At the PET-OMat-S (machine-learned potential) level, GaAl₂P₃ (space group P3m1, No. 156) shows a bulk modulus B of 80 GPa.

According to MACE-MPA-0+D3(BJ) (machine-learned potential), KGaC₂O₆ (space group R3̄, No. 148) has a bulk modulus B of 60 GPa.

At the MACE-MPA-0 (machine-learned potential) level, SrEu4Mg (space group P4/mmm) (on the lattice of SrCa4Mg) shows a bulk modulus B of 17 GPa.

At the MACE-MPA-0 (machine-learned potential) level, In₃PAs₂ (space group Immm, No. 71) shows a bulk modulus B of 68 GPa.

According to PET-OMat-S+D3(BJ) (machine-learned potential), CIP (space group Pmmn, No. 59) has a bulk modulus B of 7 GPa.

According to r²SCAN, FeSbP (space group Pmn2₁, No. 31) has a bulk modulus B of 141 GPa.

According to BEEF-vdW, Sc₃Ag₂In (space group P4/mmm, No. 123) has a bulk modulus B of 71 GPa.

At the r²SCAN level, Al5C3N (space group P63mc) shows a bulk modulus B of 177 GPa.

At the PET-OMAD-S (machine-learned potential) level, Ag₃Cd (space group Pm3̄m, No. 221) shows a bulk modulus B of 100 GPa.

At the SevenNet-l3i5 (machine-learned potential) level, Fe₄CoNi₃ (space group Fmm2, No. 42) (remark: not the ground state) shows a bulk modulus B of 82 GPa.

According to HSE06+D3, YOI (space group R3̄m, No. 166) has a bulk modulus B of 30 GPa.

According to r²SCAN, Gd₃Ga₅O₁₂ garnet has a bulk modulus B of 174 GPa. As measured, it has a bulk modulus of 173.02 GPa (garnet, single crystal, 293 K, Hill average of single-crystal constants, adiabatic, ultrasonic pulse).

At the GGA-PBEsol level, AlB2-type TaB2 (space group P6/mmm) (on the lattice of MoB2) shows a bulk modulus B of 382 GPa. In experiments on TaB2 (AlB2-type hexagonal, P6/mmm), the bulk modulus is 336.3 GPa (powder, equation of state from high-pressure X-ray diffraction).

At the MACE-MPA-0 (machine-learned potential) level, Y₃MnAl₃Sn₂ (space group P6̄2m, No. 189) shows a bulk modulus B of 75 GPa.

According to PET-MAD-S 1.6 (machine-learned potential), Ba₃SiAlSn₂ (space group Imm2, No. 44) has a bulk modulus B of 34 GPa.

At the MACE-MPA-0 (machine-learned potential) level, Hf₅IrGa₂ (space group I4/mmm, No. 139) shows a bulk modulus B of 133 GPa.

According to EAM (force field), Pd₂Pt₂Cu (space group Cmcm, No. 63) has a bulk modulus B of 225 GPa.

At the DFT-LDA level, IrSeF (space group P3m1, No. 156) (remark: doubtful: it relaxed to a cell whose proportions differ from the given one's by over 8%) shows a bulk modulus B of 74 GPa.

At the MACE-MPA-0 (machine-learned potential) level, Zr₃TiSb₄ (space group P3̄m1, No. 164) shows a bulk modulus B of 94 GPa.

According to MACE-MPA-0 (machine-learned potential), Ba₂Ag₂Bi₂Se₃S₃ (space group Pm, No. 6) has a bulk modulus B of 35 GPa.

According to SevenNet-l3i5 (machine-learned potential), RbClF (space group I4/mmm, No. 139) has a bulk modulus B of 17 GPa.

At the GGA-PBEsol level, CdSnF₆ (space group R3̄, No. 148) shows a bulk modulus B of 14 GPa.

According to MACE-MPA-0 (machine-learned potential), Na₂GaI₃ (space group C2/c, No. 15) has a bulk modulus B of 16 GPa.

At the PET-OMat-S (machine-learned potential) level, Ta5MoSi4 (space group P4/m) shows a bulk modulus B of 208 GPa.

According to r²SCAN, CaZnBiSb (space group I4/mmm, No. 139) (lattice fixed to that of SrZnBiSb) has a bulk modulus B of 30 GPa.

According to PET-OMat-S (machine-learned potential), Ca2Pd2GaSn3 (space group Cm) has a bulk modulus B of 56 GPa.

At the GGA-PBEsol level, Ag₂CdSnTe₄ (space group I4̄2m, No. 121) shows a bulk modulus B of 45 GPa.

At the GGA-PBEsol level, Ru₂MoAl₇Co (space group Cm, No. 8) shows a bulk modulus B of 161 GPa.

According to rigid-ion Morse (force field), Ba₃CaO₄ (space group Cmmm, No. 65) has a bulk modulus B of 66 GPa.

According to AM05, Na₂InAlSe₄ (space group I4̄, No. 82) has a bulk modulus B of 25 GPa.

At the EAM (force field) level, Fe₄Co₆Pd₅Pt (space group P1̄, No. 2) shows a bulk modulus B of 178 GPa.

At the PET-OMat-S (machine-learned potential) level, Ca₂FeIr₄Ge₃ (space group P4̄m2, No. 115) shows a bulk modulus B of 136 GPa.